{"formula": "MgCd4ZnSe6", "sg": "Cm", "case": "neutral interstitial Mg, 36-atom cell", "xc": "r2SCAN meta-GGA", "calculated widest band gap in the vicinity of the Fermi level [eV]": 0.867, "calculated electronic gap between occupied and empty levels [eV]": 0.867}
{"formula": "ordered W0.5Mo0.5SSe", "sg": "P-6m2", "expt.": "W0.5Mo0.5SSe (alloy, P63/mmc): optical gap 1.74 eV (nanostructure, UV-Vis absorbance)", "xc": "GGA-PBE", "calculated widest band gap in the vicinity of the Fermi level [eV]": 0.562, "calculated electronic gap between occupied and empty levels [eV]": 0.562}
{"formula": "Zr2PtNiSn2", "sg": "R3m", "xc": "GGA-PBEsol", "calculated widest band gap in the vicinity of the Fermi level [eV]": 0.685, "calculated electronic gap between occupied and empty levels [eV]": 0.685}
{"formula": "MgCoO2", "sg": "Pmn21", "xc": "r2SCAN meta-GGA", "remark": "not the ground state", "calculated widest band gap in the vicinity of the Fermi level [eV]": 0.936, "calculated electronic gap between occupied and empty levels [eV]": 0.936}
{"formula": "Ge2SiN4", "sg": "I-42d", "xc": "B3LYP", "calculated widest band gap in the vicinity of the Fermi level [eV]": 4.289, "calculated electronic gap between occupied and empty levels [eV]": 4.289}
{"formula": "ordered AgCl0.5Br0.5", "sg": "P3m1", "case": "substitutional Zn on the Ag site (next to 1 Br and 3 Cl), 1 in 18", "xc": "DFT-LDA", "calculated widest band gap in the vicinity of the Fermi level [eV]": 0.652, "calculated electronic gap between occupied and empty levels [eV]": 0.000}
{"formula": "sillimanite (Al2SiO5)", "sg": "Pnma", "case": "neutral Al-site vacancy (4-fold site), 32-atom cell", "expt.": "undoped Al2SiO5 (Pnma): band gap 9.1 eV (single crystal, XPS valence edge plus core-level electron energy loss onset)", "xc": "r2SCAN meta-GGA", "calculated widest band gap in the vicinity of the Fermi level [eV]": 4.455, "calculated electronic gap between occupied and empty levels [eV]": 1.064}
{"formula": "AlB3N4", "sg": "Pm", "case": "substitutional Ge on the Al site, 1 in 4", "xc": "DFT-LDA", "calculated widest band gap in the vicinity of the Fermi level [eV]": 0.999, "calculated electronic gap between occupied and empty levels [eV]": 0.121}